{"formula": "tausonite (strontium titanate)", "xc": "PBEsol", "cell volume per atom [Å³ per atom]": 11.9, "experiment": "volume 11.91 Å³/atom (diffraction)"}
{"formula": "Fe3CoPdNi", "sg": "#38", "case": "-0.75% uniaxial strain parallel to [001]", "xc": "EAM (force field)", "cell volume per atom [Å³ per atom]": 12.1}
{"formula": "VNbN2", "sg": "#156", "case": "pressure: 10 GPa", "xc": "PBEsol", "cell volume per atom [Å³ per atom]": 10.8}
{"formula": "ZrWN2", "sg": "R-3m", "xc": "PBE", "cell volume per atom [Å³ per atom]": 11.0}
{"formula": "In4AuSb5", "sg": "#8", "xc": "PET-OMat-S (machine-learned potential)", "cell volume per atom [Å³ per atom]": 35.1}
{"formula": "MgS (magnesium sulfide)", "sg": "#186", "xc": "PBEsol", "cell volume per atom [Å³ per atom]": 22.5, "experiment": "MgS (Fm-3m): volume 17.61 Å³/atom (diffraction)"}
{"formula": "BePtO3", "sg": "#63", "case": "pressure: 4 GPa", "xc": "PBE", "cell volume per atom [Å³ per atom]": 11.7}
{"formula": "In4AlAs5", "sg": "#8", "case": "-3% uniaxial strain parallel to [010]", "xc": "PET-OMAD-S (machine-learned potential)", "cell volume per atom [Å³ per atom]": 26.7}